compound & symmetry & system & theory & remark & result & lab value \\
\hline
CsRbSc6Hf8N16 & P2/m & - & r2SCAN meta-GGA & - & modulus of rigidity (G) 120 GPa; Young's modulus of elasticity 296 GPa & - \\
intermetallic Li$_{3}$Rh$_{3}$Pd$_{2}$In$_{2}$ (11$\bar{2}$0) surface & R$\bar{3}$m & - & RPBE & - & RPBE molecular adsorption energy of CO$_{2}$ -0.65 eV & - \\
strontium aluminum oxide SrAl$_{2}$O$_{4}$ & Pnma & - & r2SCAN meta-GGA & - & average volume per atom 10.1 Å³ per atom & SrAl2O4 (P21): volume = 13.71 Å³/atom (diffraction) \\
copper ruthenium oxide CuRuO$_{2}$ & R$\bar{3}$m & (11$\bar{2}$3) surface plane & DFT-LDA & - & electron work function 5.12 eV & - \\
intermetallic Hf$_{3}$Cu$_{4}$Sn$_{4}$ (20$\bar{1}$) surface & Cm & - & r2SCAN meta-GGA & - & surface energy 1.40 J m⁻² & - \\
Nb3Te2I4 & C2/m & - & r2SCAN+D4 & - & formation energy per atom -0.62 eV/atom & - \\
calcium iron antimonide CaFeSb$_{2}$ & P4/nmm & - & r2SCAN meta-GGA & - & average volume per atom 24.6 Å³ per atom & - \\
Bi13O20 & R3 & - & HSE06 hybrid DFT & - & theoretical bandgap 2.44 eV & - \\
Ca$_{7}$Mg$_{2}$Te$_{4}$Se$_{5}$ & R$\bar{3}$m & - & r2SCAN meta-GGA & - & magnetization M 0.00 μB per atom & - \\
OsSbSe (010) surface & P2$_{1}$/c & - & PET-MAD, on structures that it relaxed and DFT didn't & on (010) & E$_{a}$(H$_{2}$(g) dissociative adsorption, MLIP//MLIP) 0.00 eV & - \\
silver indium zirconium fluoride AgInZrF$_{8}$ & Cc & (100) surface plane & r2SCAN meta-GGA & - & surface energy 0.36 J m⁻² & - \\
cesium lanthanum fluoride CsLaF$_{4}$ & Pnma & - & r2SCAN meta-GGA & - & formation energy per atom -3.99 eV/atom & - \\
cerium yttrium oxide Ce$_{3}$Y$_{5}$O$_{13}$ & R$\bar{3}$ & - & r2SCAN meta-GGA & - & formation energy per atom -3.78 eV/atom & - \\
SrInI2F & P4/nmm & - & optB86b-vdW & - & magnetization M 0.00 μB per atom & - \\
Mg7NiO8 & P4/mmm & - & r2SCAN+U & - & relative area of the {001} form in the equilibrium morphology 34 % & - \\
K2ZnSnO3 & P213 & - & r2SCAN meta-GGA & - & modulus of rigidity (G) 10 GPa; Young's modulus of elasticity 28 GPa & - \\